First-principles data

InGa5BSb7 in R3m | r2SCAN+SOC | atomic volume: 28 A^3/atom
HfRuTe in F-43m | r²SCAN (remark: doubtful: two programs disagree under PBEsol) | atomic volume: 20 A^3/atom
Cu2Si in Immm | LDA | atomic volume: 12 A^3/atom
ZrW2Si2 in P4/mbm | r²SCAN | atomic volume: 16 A^3/atom
Ga2AlInN2As2 in Pm | vdW-DF-cx | atomic volume: 18 A^3/atom
zinc-blende beryllium sulphide, P = 3 GPa | AFQMC | atomic volume: 14 A^3/atom
LaTi2Ni in P4/mmm | GGA-PBEsol | atomic volume: 18 A^3/atom
ilmenite-type zinc metatitanate in R-3, +2.4% (0001) biaxial strain | SG4 | atomic volume: 11 A^3/atom
Ge3Ga3Sb3SeS2 in P31m | MACE-MPA-0+D3(BJ) (machine-learned potential) | atomic volume: 27 A^3/atom
InAl2N3 in P3m1 | HSE | atomic volume: 12 A^3/atom
SrTiO3 (STO) in Imma | r²SCAN | atomic volume: 12 A^3/atom; vs measured: SrTiO3 (Pm-3m): volume 11.91 Å³/atom (diffraction)
Pb4SnTe5 in R-3m | GGA-PBEsol | atomic volume: 33 A^3/atom